DFT results

- In2GaP3 (Imm2): r2SCAN (remark: without LO-TO splitting) highest zone-center phonon 365 cm⁻¹
- YScN2 (P4/mmm), uniaxial strain ∥ [110]: +1%: PBEsol (remark: without LO-TO splitting) highest zone-center phonon 526 cm⁻¹
- AgCrS2 (R3m), +2% (0001) biaxial strain: r2SCAN (remark: without LO-TO splitting) highest zone-center phonon 376 cm⁻¹
- ordered Si0.25Ge0.75 (P-6m2), uniaxial strain ∥ [1-100]: +1%: PBEsol (remark: without LO-TO splitting) highest zone-center phonon 450 cm⁻¹
- SrBiO2I (Cmcm): r²SCAN+D4 (remark: without LO-TO splitting) highest zone-center phonon 540 cm⁻¹
- cubic SrTiO3 (Pm-3m): vdW-DF-cx (remark: without LO-TO splitting) highest zone-center phonon 545 cm⁻¹; vs observed: highest zone-centre phonon = 546 cm⁻¹ (cubic perovskite, earlier experimental reports)
- ordered Ba0.5Sr0.5MnO3 (Fm-3m): MACE-MPA-0 (machine-learned potential) (remark: not the ground state; without LO-TO splitting) highest zone-center phonon 388 cm⁻¹
- InAl2 (I4/mmm), under 4 GPa pressure: PET-OMAD-S (machine-learned potential) (remark: without LO-TO splitting) highest zone-center phonon 294 cm⁻¹
- Na2Cd3Te4 (P-43m): optB88-vdW (remark: doubtful; without LO-TO splitting) highest zone-center phonon 187 cm⁻¹
- TiGe (F-43m), keeping the SnGe lattice: PBE (remark: without LO-TO splitting) highest zone-center phonon 184 cm⁻¹
- Hg6S5Se (P-3m1): MACE-MPA-0 (machine-learned potential) (remark: without LO-TO splitting) highest zone-center phonon 209 cm⁻¹
- SrGa2 (P6/mmm), uniaxial strain ∥ [1-100]: +1.6%: PET-OMAD-S (machine-learned potential) (remark: without LO-TO splitting) highest zone-center phonon 219 cm⁻¹
- spinel Zr3N4: PBEsol (remark: without LO-TO splitting) highest zone-center phonon 776 cm⁻¹
- ordered AlP0.25As0.75 (P-4m2): PBE+D3(BJ) (remark: without LO-TO splitting) highest zone-center phonon 436 cm⁻¹
- Tl2TeI6 (Fm-3m): MACE-MPA-0 (machine-learned potential) (remark: without LO-TO splitting) highest zone-center phonon 152 cm⁻¹
- ScAlO3 (R3c): PBE (remark: without LO-TO splitting) highest zone-center phonon 680 cm⁻¹